DFT results

ErSi [Cmcm] / vdW-DF2 / volume: 22.1 Å³/atom; vs lab value: volume 20.52 Å³/atom (diffraction)
SnNb2O6 [C2/c], on the r2SCAN structure / QSGW / calculated band gap: 3.50 eV; vs lab value: optical gap 2.3 eV (powder, diffuse reflectance)
strontium indium arsenide (SrIn$_2$As$_2$) [P6$_3$/mmc] / DFT-PBEsol / lattice constant a: 4.227 Å / lattice constant c: 17.991 Å; vs lab value: a = 4.215, c = 18.067 Å (hexagonal)
O'3-NaNiO$_2$ / hybrid DFT (HSE06) / elastic constant C33: 222 GPa / elastic constant C44: 68.8 GPa / elastic constant C66: 95.1 GPa
barium yttrium indium telluride (Ba$_2$YInTe$_5$) [Cmc2$_1$] / HSE06+D3 / calculated band gap: 1.39 eV; vs lab value: band gap 1.36 eV (powder, diffuse reflectance)
Tl$_2$TeI$_6$ [P2$_1$/c] / DFT-PBEsol / volume: 39.0 Å³/atom; vs lab value: volume 40.12 Å³/atom (diffraction)
BaSO$_4$ [Pnma] / DFT-PBEsol / isotropic shear modulus: 14.5 GPa / isotropic Young's modulus: 40.1 GPa / isotropic Poisson's ratio: 0.384 / elastic constant C11: 96.3 GPa / elastic constant C12: 49.2 GPa / elastic constant C13: 36.7 GPa; vs lab value: shear modulus 23.8 GPa (barite, isotropic polycrystal average), Young's modulus 57.8 GPa (barite, polycrystal, natural massive barite), Poisson's ratio 0.31 (barite, isotropic polycrystalline average)
CaAlSiN3 [Cc] / hybrid DFT (HSE06) / energy of formation: -1.39 eV/atom
half-Heusler TiNiSn [F-43m] / rev-vdW-DF2 / energy of formation: -0.56 eV/atom
SrMg$_3$SiN$_4$ [I4$_1$/a], on the r2SCAN structure / CAM-B3LYP / calculated least direct gap: 7.30 eV
Ca2AlNbO6 [P21/c] / DFT-PBE / lattice constant a: 5.398 Å / lattice constant b: 5.474 Å / lattice constant c: 9.369 Å / cell angle β: 125.06 degrees; vs lab value: a = 5.374, b = 5.414 Å (X-ray powder diffraction, on the paper's own axes)
potassium molybdenum oxide (K$_2$Mo$_2$O$_7$) [P-1] / PBE0 (remark: of the electrons alone, at long wavelengths) / refractive index: 1.70 / birefringence: 0.182
Cr2GaC [P63/mmc] / OFR2 / lattice constant a: 2.847 Å / lattice constant c: 12.352 Å; vs lab value: a = 2.884, c = 12.605 Å (powder XRD)
thorium selenide (Th$_2$Se$_5$) [Pbcn] / r2SCAN+D4 / lattice constant a: 7.999 Å / lattice constant b: 10.686 Å / lattice constant c: 8.010 Å; vs lab value: a = 7.922, b = 10.716, c = 7.938 Å (diffraction, on the paper's own axes)
NaCl-type YbS / OFR2 / elastic constant C33: 193 GPa / elastic constant C44: 42.2 GPa / elastic constant C66: 42.2 GPa
RbAg$_2$SbS$_4$ [P3$_2$21] / DFT-PBE / lattice constant a: 6.735 Å / lattice constant c: 16.940 Å; vs lab value: a = 6.63, c = 16.7 Å (crystal structure determination)